1. CsCo2Sb2 [I4/mmm], no spin: r2SCAN+rVV10 formation energy per atom -0.09 eV atom⁻¹
2. ordered Rb0.5K0.5AlGe [P-3m1]: r²SCAN theoretical E_gap 0.55 eV
3. BiB3O6 [P-3], no spin: r²SCAN theoretical smallest direct gap 5.32 eV
4. WSe2: monolayer WSe2 with 2 Nb added, and 1 Se and 2 W removed, structure 21531b: r²SCAN E − E_initial -0.48 eV
5. TlSi2P3 [P-4m2]: r2SCAN+rVV10 total magnetic moment per atom 0.00 Bohr magnetons per atom
6. (H + Sb)/Si(111) at coverages θ_H = 2/3 and θ_Sb = 1/3: VASP (HSE06) depth of the valence band maximum below the vacuum level 5.13 eV, E_vac − E_CBM 3.96 eV
7. Cu3Pt/Re(0001) under +0.8% strain at 90 °C: VASP (RPBE) lowest energy of exchange with the subsurface layer 0.76 eV, Ead of CO -1.58 eV, metal–CO stretching frequency for on-top CO 463 cm⁻¹, atop CO C-O stretch 2047 cm⁻¹
8. fourfold Cl beside Ti and Si in Y2O3 at Δμ(O) = −4 eV: HSE (remark: Fermi level 2 eV below the conduction edge) formation energy (E_form) 1.91 eV
9. Na3NO4 [P-421c]: r²SCAN theoretical E_gap 4.89 eV
10. cubic perovskite PbCsI3(100) slab: band alignment in G0W0 (on r2SCAN's bands) ionisation energy of the most stable surface (G₀W₀) 6.25 eV, electron affinity χ at the G_0W_0 level 3.74 eV; vs experimental value: PbCsI3 (orthorhombic perovskite, Pnma): ionisation energy 6.25 eV (film, UPS with fitted band onset)
11. Pt3TcB [P3m1]: r²SCAN mass density 17.10 g/cm^3, E_hull (compound itself excluded from the hull) 185 meV atom⁻¹, cohesive energy of the solid 5.98 eV atom⁻¹, total density of states (TDOS) at EF 0.70 per eV per atom
12. TaYC2 [P4/nmm]: r²SCAN V/N 15.3 Å^3/atom
13. PbGe13O28 [Cmmm]: r2SCAN+rVV10 V/N 9.6 Å^3/atom
14. strained Ir/Ni1/Co2/Pd1/Au1 stack (ε = −1%): spin-polarised PBEsol E_vac − EF 5.25 eV
15. BP containing 10^18.45 Be atoms/cm³, grown at 1100 °C and anion richness 1 (0 = anion-poor, 1 = anion-rich): our DFT code (r2SCAN) (remark: in holes, at the solubility limit) doping limit in cm⁻³ (log10) 18.01
16. CdP2O6 [C2/c]: an optimally tuned hybrid (PBE-based, with a spin-orbit correction) theoretical band gap indirectness (E_dir − Eg) from the optimally tuned hybrid 0.00 eV